crystal & space group & system & functional & remark & result & expt. \\
\hline
CaCuP & P63/mmc & Pb substituting for Cu, 1 in 8 & optB88-vdW & doubtful: it includes the strain energy of another functional's geometry & substitution energy E_sub 2.83 eV & - \\
gallium aluminum nitride GaAl3N4 & Pm, monoclinic & - & LAK & - & calculated band gap Eg 4.37 eV & GaAl3N4 (alloy, P63mc): band gap 5.2 eV (film, doped, 295 K, photoluminescence) \\
titanium molybdenum nitride TiMoN & Imma, orthorhombic & (100) slab, 8.3 Å thin film & MACE-MPA-0 (machine-learned potential) & - & specific surface energy 2.17 J/m^2 & - \\
calcite-type AlBO3 & R-3c & Ge substituting for B, 1 in 8 & MACE-MPA-0 (machine-learned potential) & - & substitution energy E_sub 4.00 eV & - \\
YNbO4 (yttrium niobate) & P2/c, monoclinic & point defect H_{i}[0], 24 atoms per supercell & DFT-PBEsol & doubtful & largest atomic spin magnetic moment 0.234 μB & - \\
HfTiSi2 & R-3m & V substituting for Ti, 1 in 8 & DFT (r2SCAN) & - & N(E) within ~0.4 eV of EF 0.276 states/eV per atom & - \\
Sc5N4P & R-3m, rhombohedral & point defect S_{N} (site 1 of 2), 1-in-16 replacement & DFT-PBE & - & N(E) within ~0.4 eV of EF 0.176 states/eV per atom & - \\
titanium tantalum silicide TiTaSi4 & Amm2, orthorhombic & (010) slab, 3.5 Å thin film & PET-OMat-S (machine-learned potential) & - & specific surface energy 1.94 J/m^2 & - \\